| Compound | Symmetry | System | Theory | Remark | Magnetization M [μB/atom] | measured |
|---|---|---|---|---|---|---|
| TiOsFeAl | F-43m | - | LDA | - | 0.15 | - |
| MnHgTe2 | R-3m | spins up-up-down-down | HSE06 | - | 0.00 | - |
| PtFeTaTi | #216 | lattice parameters set to TiTaFeCo values | r2SCAN | - | 0.38 | - |
| Cu7Co | #225 | - | HSE06 | not the ground state | 0.26 | - |
| HfCrCN | #160 | - | LDA | not the ground state | 0.46 | - |
| Fe2CrSi3 | #65 | - | r2SCAN | - | 0.88 | - |
| GaCo4Pt4 | #139 | - | PBEsol | - | 0.88 | - |
| Mn2Ge | #194 | under uniaxial strain of -1% in the [0001] direction | mBEEF | - | 2.12 | - |
| Cu3PtCo3 | #44 | - | LDA | - | 0.69 | - |
| CrPbF6 | #87 | - | PBEsol | - | 0.25 | - |
| MnCo5Ga2 | I4/mmm | - | PBEsol | - | 1.12 | - |
| CoMnSe2 | #115 | - | r2SCAN+rVV10 | doubtful: it relaxed to a cell whose proportions differ from the given one's by over 8% | 1.82 | - |
| gamma′-Co4N | - | under uniaxial strain of -1% in the [001] direction | PBEsol | - | 1.23 | - |
| full-Heusler InFeCo2 | - | - | revTPSS | - | 1.28 | - |
| ilmenite-type TiNiO3 | - | under uniaxial strain of +2% in the [0001] direction | PBEsol+SOC | - | 0.40 | unstrained TiNiO3 (R-3): saturation moment per atom = 0.446 μB (in a saturating field, 1.5 K, pulsed-field magnetisation) |
| Fe6Co | #166 | lattice parameters set to CoCu6 values | PBEsol | - | 2.24 | - |
| InRuF6 | #166 | - | optB88-vdW | not the ground state | 0.38 | - |
| Zn4Co3Fe | #123 | lattice parameters set to FeCo3Al4 values | OFR2 | - | 0.45 | - |
| VHfS2Se2 | #164 | - | r2SCAN+SOC | - | 0.18 | - |
| Pt2Co | #139 | - | PBEsol | - | 0.87 | - |
| AlMn | #221 | +1% biaxial strain parallel to (110) | r2SCAN+SOC | - | 1.62 | - |
| Co3U2Si | #194 | (0001)-plane biaxial strain: +3.6%, cell clamped out of plane | BEEF-vdW | - | 0.38 | - |
| MgY5Mn3Ni3 | Imm2 | on the lattice of MgSc5Mn3Ni3 | HSE06 | - | 1.18 | - |
| PdCrSe4 | P2/m | spins alternating (001) planes | rev-vdW-DF2 | - | 0.00 | - |